In experiments on PrB2O4Cl (P-1), the volume is 13.12 Å³/atom (diffraction). We ran r²SCAN on PrB2O4Cl (space group P-1) and found that its atomic volume is 13.2 Å3/atom. When ZnNb3 (space group Pm-3n) is calculated with r²SCAN, the theoretical density is 8.37 g cm⁻³, the formation energy ΔE_cp relative to the most competing phases is 73 meV per atom, the E_coh is 5.21 eV atom⁻¹ and the density of states at the Fermi level is 1.08 per eV per atom. When TlICl4 (space group C2/c) is calculated with r²SCAN, the enthalpy of formation is -0.64 eV atom⁻¹. We ran HSE06 on ScMg2Cl7 (space group C2/m) and found that its computed electronic band gap is 4.96 eV. When RbScHfO4 (space group C2/m) is calculated with HSE06, the computed electronic band gap is 6.48 eV. Experimentally, HgBaSe2 (Pmc21) has a band gap of 1.56 eV (optical diffuse reflectance spectroscopy). We ran HSE06 on HgBaSe2 (space group Pmc21) and found that its computed smallest valence-to-conduction band separation at the same k-point is 1.62 eV. When Al2Zn2Yb (space group I4/mmm) is calculated with r²SCAN, the net magnetic moment μ is 0.00 μB/atom. When strontium dithionate (space group P21/c) is calculated with r²SCAN, the atomic volume is 18.7 Å3/atom. When CoKCsO3 (space group Ama2) is calculated with r²SCAN+U, the computed smallest valence-to-conduction band separation at the same k-point is 1.86 eV. When BaSi7P10 (space group P1) is calculated with r²SCAN, the enthalpy of formation is -0.37 eV atom⁻¹. As measured, Eu2Ti2O7 (Fd-3m) has a volume of 12.08 Å³/atom (293 K, diffraction). When Eu2Ti2O7 (space group C2/m) is calculated with r²SCAN, the atomic volume is 15.4 Å3/atom. We ran r²SCAN+rVV10 on Bi8B27O36F9 (space group P1) (no spin) and found that its enthalpy of formation is -2.34 eV atom⁻¹. When zinc hydroxide fluoride (space group Pnma) is calculated with r²SCAN, the computed smallest valence-to-conduction band separation at the same k-point is 3.40 eV. When Fe2BiRbO5 (space group P2/c) is calculated with r²SCAN+U, the atomic volume is 15.3 Å3/atom. When AgVF7 (space group P21) is calculated with r²SCAN+U, the computed electronic band gap is 1.05 eV. When ZnLi3 (space group Fm-3m) is calculated with GGA-PBE, the atomic volume is 16.4 Å3/atom.